First-principles data

CsNdO₂ (space group R-3m, no. 166) / PBEsol / largest spin moment on one atom: 2.835 μB
MnIn2S2Se2 (space group C2), spins parallel / LDA / largest spin moment on one atom: 4.346 μB
rosiaite-type NiSb2O6 (space group P-31m), at 3 GPa / r2SCAN / largest spin moment on one atom: 1.712 μB; vs measured: NiSb2O6 (P42/mnm) at ambient pressure: ordered moment = 1.6 μB (for Ni, 1.5 K, neutron powder diffraction)
FrKMnF₅ (space group Pmmm, no. 47), [001], [100] shear strain component = +1.8% / HSE06 / largest spin moment on one atom: 3.462 μB / energy relative to the unstrained cell: 0.272 meV/atom / shear stress: 0.221 GPa
Cs₂KCrBrCl₅ (space group I4mm, no. 107) / HSE06 / largest spin moment on one atom: 2.965 μB
wolframite-type NiWO₄, up-down-up-down spin configuration / HLE16 / largest spin moment on one atom: 1.499 μB; vs measured: NiWO4 (P2/c): ordered moment = 2.25 μB (single crystal, for Ni, single-crystal neutron diffraction)
Pt₂FeNi₂Si₂ (space group C2/m, no. 12), uud spin arrangement / LDA / largest spin moment on one atom: 1.351 μB
Pb₂FeNbO₆ (space group Fm-3m, no. 225), +1.6% strain applied along the [110] axis / MVS (remark: not the ground state) / largest spin moment on one atom: 4.158 μB; vs measured: unstrained PbFe0.5Nb0.5O3 (alloy, rhombohedral perovskite, R3): ordered moment = 2.55 μB (polycrystal, for Fe, 4.2 K, neutron diffraction)
NaCrHfTe₄ (space group Cm, no. 8) / PBEsol / largest spin moment on one atom: 2.983 μB
K₃FeO₄ (space group I4/mmm, no. 139) / LDA / largest spin moment on one atom: 2.836 μB
CaMnSb₂ (space group P4/nmm, no. 129) / PBEsol+SOC / largest spin moment on one atom: 3.693 μB / largest orbital moment on one atom, in size: 0.043 μB
BaReF₆ (space group R-3m, no. 166) / r2SCAN / largest spin moment on one atom: 1.768 μB
RbK₂Co₃F₉ (space group P1, no. 1) / PBE+U / largest spin moment on one atom: 2.820 μB
Sr2Mn2OSe2F2 (space group I4/mmm), spins alternating (101) planes / PBEsol+U / largest spin moment on one atom: 4.488 μB
Cr₂Te₂BrI (space group Pmm2, no. 25), (110)-layered antiferromagnetic order / r2SCAN+rVV10 / largest spin moment on one atom: 3.251 μB / energy relative to the ferromagnetic start: 66.89 meV per Cr atom
CrAsS₄ (space group C2/m, no. 12), C2/m (form 1) before relaxation / CAM-B3LYP / largest spin moment on one atom: 2.906 μB
RbRuF6 (space group R-3m) / HSE06 / largest spin moment on one atom: 2.279 μB
Ca₃NiO₄ (space group R-3c, no. 167) / r2SCAN / largest spin moment on one atom: 1.369 μB
RuAgF₆ (space group R-3, no. 148), +2.4% strain applied along the [0001] axis / PBEsol0 / largest spin moment on one atom: 2.254 μB
Rb₃NiO₂ (space group P4₂/mnm, no. 136) / r2SCAN / largest spin moment on one atom: 0.857 μB
PuIn₂ (space group Cmmm, no. 65), under biaxial strain of +0.75% in the (100) plane / HSE06 (remark: not the ground state; doubtful: the result may have an error that comes from the set-up or the analysis) / largest spin moment on one atom: 5.015 μB
Mg₂MnWO₆ (space group P2₁/c, no. 14), FM ordering / SCAN / largest spin moment on one atom: 4.427 μB
BaMnSb₂ (space group P4/nmm, no. 129), cell parameters taken from SrMnSb₂ / r2SCAN / largest spin moment on one atom: 4.200 μB; vs measured: BaMnSb2 (I4/mmm): ordered moment = 3.95 μB (for Mn, at 4 K, by neutron diffraction, on a single crystal)
NaMnO₂ (space group P-1, no. 2) / HSE06 / largest spin moment on one atom: 3.256 μB; vs measured: ordered moment = 2.92 μB (for Mn, neutron powder diffraction)